First-principles data

CuAlO2 (R-3m) | SevenNet-0 (machine-learned potential) | lowest optical phonon at the zone centre (negative if imaginary): -118.9 cm⁻¹
WNbSi2 (tungsten niobium silicide) (Pmc21) | DFT-PBE | volume: 15.0 Å³/atom
HfZrGe2Se8 (Pmm2), at 7.5 GPa | DFT (LDA) | volume: 20.8 Å³/atom
ordered W0.75Mo0.25O3 (Pmm2), +1.2% uniaxial strain along [010] | DFT-PBE | calculated band gap: 0.35 eV
La-Pd compound LaPd2 (P6/mmm), -1% biaxial strain in the (0001) plane | DFT-PBEsol | volume: 21.6 Å³/atom
Cs4Cu6Te5 (P31m), +0.8% biaxial strain in the (11-20) plane | DFT-PBE | calculated band gap: 1.90 eV
Zr-Ir compound ZrIr2 (Fd-3m) | DFT-PBEsol | lowest optical phonon at the zone centre (negative if imaginary): -81.88 cm⁻¹
YScGaN3 (yttrium scandium gallium nitride) (P3m1), +2% uniaxial strain along [11-20], other dimensions held | revPBE (remark: doubtful) | mean electron effective mass: 0.36 m_e
cubic Cu3N, -3.6% uniaxial strain along [001] | DFT-PBEsol | volume: 13.3 Å³/atom; vs measured: unstrained Cu3N (Pm-3m): volume 13.87 Å³/atom (diffraction)
L10 NiFe, -2% biaxial strain in the (001) plane | EAM (force field) | volume: 10.2 Å³/atom; vs measured: unstrained NiFe (P4/mmm): volume 11.49 Å³/atom (diffraction)
VBiO2F2 (C2/c) | DFT (r2SCAN) | largest spin moment on one atom: 1.860 μB
HfSiC2 (R3m), at 6 GPa | HSE06@PBE | calculated band gap: 2.05 eV